Calculations on a two-dimensional (2D) nanosheet of Ge2SSe [No. 11] (2 layers) with optB88-vdW yield an E_vac − E_VBM of 4.9 eV. Measurements on Ge2SSe (alloy, Pnma) find an ionisation energy of 5.6 eV (XPS).

Calculations on tetragonal AGS (110) (8.2 Å film) with PBE0@PBE yield an E_vac − E_VBM of 7.2 eV.

Calculations on a sheet of Sn3SSe5 [Cm] (1 layer) with rev-vdW-DF2 (remark: doubtful) yield an E_vac − E_VBM of 6.2 eV.

With PBEsol+D3(BJ), we obtain for a two-dimensional (2D) nanosheet of InGaSe2 [No. 160] (3 layers) (remark: doubtful) an E_vac − E_VBM of 5.6 eV.

With PBE, we obtain for Al3AsSb2 (11-20) [No. 156] (6.4 Å film) an E_vac − E_VBM of 4.9 eV.

With HSE06, we obtain for a (111) film of SrF2 (about 10 Å thick, with H for the outermost F) an E_vac − E_VBM of 6.4 eV.

Calculations on AlGaAs2 (010) [No. 8] (9.9 Å film) with LDA yield an E_vac − E_VBM of 5.5 eV.

Calculations on Ca3SSe2 (11-20) [No. 187] (8.2 Å film) with HSE06@PBE yield an E_vac − E_VBM of 5.5 eV.

With PW91, we obtain for hexagonal indium mononitride (10-10) (9.3 Å film) an E_vac − E_VBM of 5.1 eV.

Calculations on Cd2P3I (001) [No. 15] (7.4 Å film) with r2SCAN (remark: doubtful: a missing or small moment may come from starting with too little spin, or none) yield an E_vac − E_VBM of 4.9 eV.

Calculations on rock-salt barium monoselenide (110) (18.9 Å film) with r2SCAN yield an E_vac − E_VBM of 4.1 eV. In the lab, BaSe (cubic, Fm-3m) shows an ionisation energy of 4.7 eV (298 K, photoelectric threshold).

With PBE+D3(BJ), we obtain for a two-dimensional (2D) nanosheet of gallium monosulfide [No. 186] (1 layer) an E_vac − E_VBM of 6.3 eV. As measured, GaS (P63/mmc) has an ionisation energy of 6.5 eV (ultraviolet photoemission in ultrahigh vacuum).

Calculations on wurtzite boron monophosphide (10-10) (16.6 Å film) with HSEsol yield an E_vac − E_VBM of 5.4 eV.

Calculations on a two-dimensional (2D) nanosheet of Bi2Br2ClI3 with LAK (remark: doubtful) yield an E_vac − E_VBM of 7.0 eV.

Calculations on a (11-20) thin film of GaAlSbBi (about 9 Å thick (on the ordered crystal's own axes), with P for the outermost Bi) with PBE yield an E_vac − E_VBM of 4.8 eV.

Calculations on zinc-blende magnesium selenide (110) [No. 216] (8.4 Å film) with PBEsol yield an E_vac − E_VBM of 6.3 eV.

Calculations on a two-dimensional (2D) nanosheet of BiSbSeTe2 [No. 160] (2 layers) with PBEsol+D3(BJ)+SOC (remark: doubtful) yield an E_vac − E_VBM of 5.0 eV.

Calculations on a neutral Te-on-S antisite (Te_S) (site 1 of 2) in a sheet of In4TeSeS2 (32-atom cell) with PBE+D3(BJ) (remark: doubtful) yield an E_vac − E_VBM of 5.7 eV.

Calculations on disilver selenide (100) [No. 19] (4.5 Å film) with HSEsol yield an E_vac − E_VBM of 6.1 eV.

With HSE06, we obtain for Si3GeSn2 (11-20) [No. 156] (8.4 Å film, hydrogen-capped) an E_vac − E_VBM of 5.1 eV.

With PBE, we obtain for MgCdZnTe3 (11-20) [No. 156] (9.1 Å film) an E_vac − E_VBM of 5.4 eV.

Calculations on the (010) surface of SnGeSi4 [Cm] (8.0 Å film, hydrogen-capped) with PBEsol yield an E_vac − E_VBM of 4.7 eV.

Calculations on In3NAs2 (100) [No. 44] (6.0 Å film) with PBEsol yield an E_vac − E_VBM of 5.0 eV.

Calculations on ilmenite-type magnesium metastannate (0001) [No. 148] (4.6 Å film) with LDA yield an E_vac − E_VBM of 5.9 eV.

With RPBE, we obtain for LaY2LuO6 (11-20) [No. 156] (3.7 Å film) an E_vac − E_VBM of 4.1 eV.

With PBEsol, we obtain for the (100) surface of ZnO [P42/mnm] (11.0 Å film) an E_vac − E_VBM of 5.7 eV. Experiment gives ZnO (P63mc) an ionisation energy of 7.3 eV (n-type, photoelectric emission).

With PW91, we obtain for SiGe (100) [No. 119] (5.9 Å film, hydrogen-capped) an E_vac − E_VBM of 4.7 eV.

Calculations on GaAl4AsSb4 (010) [No. 1] (8.7 Å film) with r2SCAN yield an E_vac − E_VBM of 5.1 eV.

Calculations on the (11-20) surface of 2H-AuAlO2 [P63/mmc] (4.4 Å film) with PBE yield an E_vac − E_VBM of 5.0 eV.

Calculations on the (100) surface of Ga2AlP2Sb [I-4m2] (4.1 Å film) with PBEsol yield an E_vac − E_VBM of 4.8 eV.

Calculations on half-Heusler TiPtGe (110) [No. 216] (4.2 Å film) with PBE yield an E_vac − E_VBM of 4.1 eV.

Calculations on bct carbon (101) [No. 139] (6.5 Å film, hydrogen-capped) with HSE06 yield an E_vac − E_VBM of 3.9 eV.